| compound | space group | functional | calculated electronic band gap [eV] | experiment |
|---|---|---|---|---|
| Al₂RaAs₂O₇ | No. 155 | HSE06 | 5.74 | - |
| SnMnAg₂S₄ | No. 31 | HSE06 | 1.71 | SnMnAg2S4 (monoclinic): band gap = 2.0 eV |
| IrNi₂Sc₅ | No. 140 | r2SCAN | 0.00 | - |
| Pd₂BiO₄ | No. 2 | HSE06 | 0.51 | - |
| Zn₂Au₅Ag | No. 55 | r2SCAN | 0.00 | - |
| HgCa₂NaF₈ | No. 47 | HSE06 | 1.26 | - |
| BaLi₂GeS₄ | No. 121 | HSE06 | 3.25 | band gap = 3.66 eV (powder) |
| Pd₂SrBa₂ | No. 71 | r2SCAN | 0.00 | - |
| PaIn₂Ba₃O₉ | No. 164 | HSE06 | 0.00 | - |
| Ga₄Bi₂O₉ | No. 55 | GW (G₀W₀@r²SCAN) | 4.82 | band gap = 2.75 eV (powder) |
| BaSrInWO6 | C2/c | HSE06 | 1.63 | - |
| YLa₂P₃ | No. 164 | HSE06 | 0.00 | - |